First-principles data

With PET-OMat-S (machine-learned potential), we obtain for Si₄Ge₃C [No. 215] an atomic volume of 18.4 A^3/atom. Measurements on Sb2SeTe2 (R-3m) find a volume of 30.32 Å³/atom (302 K, diffraction). Calculations on Sb₂SeTe₂ [No. 160] with LDA yield an atomic volume of 28.7 A^3/atom. With r²SCAN, we obtain for Hf₅Zr₃C₂N₆ [No. 6] an atomic volume of 12.0 A^3/atom. Calculations on Sc3InN4 [R-3m] with GGA-PBE yield an atomic volume of 11.9 A^3/atom.